Calculated properties

We ran LDA on InBP2 (space group P-6m2, hexagonal) (remark: doubtful) and found that its N(E) within ~0.2 eV of EF is 0.160 states/eV per atom.
When Sn2HfNbO6 (space group P4/mmm, tetragonal) is calculated with PBEsol, the N(E) within ~0.2 eV of EF is 0.337 states/eV per atom.
We ran PBE on YScGa4N6 (space group Cm) (+1.2% biaxial strain in the (001) plane) and found that its a is 5.930 Å, its unit-cell edge length b is 10.30 Å, its lattice parameter c is 5.212 Å, its crystallographic density Dx is 5.183 g/cm^3, its average nearest-neighbor distance is 2.013 Å and its shortest Y–neighbor distance in the first coordination shell is 2.259 Å.
When rutile VO2 is calculated with LDA (remark: doubtful), the N(E) within ~0.2 eV of EF is 0.804 states/eV per atom.
When Ge4SSeTe2 (space group Pm, monoclinic) (sheared by +1.12% between the [100] and [010] axes) is calculated with rev-vdW-DF2, the me* is 0.33 m0.
We ran SevenNet-0 (machine-learned potential) on Ru2RhPt (space group P3m1, trigonal) (under uniaxial strain of -3.6% in the [1-100] direction) and found that its E(ε) − E(0) is 8.591 meV/atom and its uniaxial stress (tension positive) is -4.923 GPa.
We ran mBJ on C (space group R-3m, rhombohedral) (biaxial ε∥ = +0.8%, (0001) plane) and found that its computed E_gap is 0.00 eV. As measured, unstrained C (diamond, Fd-3m) has a band gap of 5.4 eV (298 K).
When Ta2O5 (space group Pmm2) is calculated with MACE-MPA-0 (machine-learned potential) (remark: doubtful), the heat of formation is -3.00 eV per atom. In the lab, Ta2O5 (phase not stated) shows a formation enthalpy of -2048 kJ/mol, or -3.032 eV/atom (298 K).
When Ta2NS (space group Amm2, orthorhombic) (under uniaxial strain of +2.4% in the [010] direction) is calculated with PET-OMAD-S (machine-learned potential), the cell volume per atom is 13.9 Å^3/atom.
We ran PBEsol on 2H-SiC (space group P63mc) (-1% biaxial strain in the (11-20) plane) and found that its computed direct band gap is 3.759 eV. As measured, unstrained SiC (3C, F-43m) has a smallest direct gap of 6.0 eV (298 K).
We ran LDA on MgCdAlGa3S8 (space group R3m, rhombohedral) and found that its me* is 0.51 m0.
We ran PBEsol on Cd2SeTe (space group P3m1, trigonal) and found that its lowest zone-centre optic mode frequency (negative when imaginary) is 27.66 cm-1.
When SnVN2F2 (space group Pm, monoclinic) is calculated with PET-OMat-S (machine-learned potential) (remark: without LO-TO splitting), the highest phonon wavenumber at q = 0 (without LO–TO splitting) is 768 cm-1.
When TaVCN (space group P3m1) is calculated with LDA, the computed E_gap is 0.00 eV.
We ran PBEsol on Au3Cu5Sn8 (space group Pm, monoclinic) (under uniaxial strain of +1% in the [001] direction) and found that its distance from gold to the furthest atom in its first coordination sphere is 2.897 Å and its ⟨ε⊥⟩ is -0.266 %.
When cubic CsPbCl3 (space group Pm-3m, cubic) is calculated with PBE, the cell volume per atom is 37.6 Å^3/atom. In the lab, it shows a volume of 35.22 Å³/atom (diffraction).
When LaYAl2O6 (space group R32, rhombohedral) (uniaxial [11-20] strain of +3.6%, laterally clamped) is calculated with PBEsol, the zero-frequency electronic refractive index (directional average) is 2.123.
We ran r2SCAN+rVV10 on Al2B4N3As3 (space group Amm2, orthorhombic) and found that its computed E_gap is 0.81 eV.
When ScTaO4 (space group P-4m2) is calculated with GW (G0W0 from PBE), the computed E_gap is 3.98 eV.
When Li2CuBi (space group Fm-3m, cubic) is calculated with PBEsol, the lowest zone-centre optic mode frequency (negative when imaginary) is 51.34 cm-1.
When LiZn4PBi2 (space group P4/mmm, tetragonal) is calculated with PBE, the computed E_gap is 0.00 eV.
We ran PBEsol on BaS2 (space group C2/c, monoclinic) (biaxial ε∥ = +2%, (001) plane) and found that its a is 9.284 Å, its unit-cell edge length b is 4.791 Å, its lattice parameter c is 8.858 Å, its crystallographic density Dx is 3.874 g/cm^3, its average nearest-neighbor distance is 2.449 Å and its shortest Ba–neighbor distance in the first coordination shell is 3.119 Å. In the lab, BaS2 (C2/c) shows a = 9.299, b = 4.736, c = 8.993 Å (diffraction, on the paper's own axes). In the lab, unstrained BaS2 (YbS2 type, C2/c) shows a density of 3.84 g/cm³ (single crystal, X-ray density, X-ray diffraction).
When MoV3O8 (space group Cm, monoclinic) (at p = 6 GPa) is calculated with LDA, the N(E) within ~0.4 eV of EF is 0.402 states/eV per atom.
When K4AgAuSbAs (space group Cm, monoclinic) is calculated with PBEsol, the shortest Ag–neighbor distance in the first coordination shell is 2.524 Å and the distance from silver to the furthest atom in its first coordination sphere is 2.666 Å.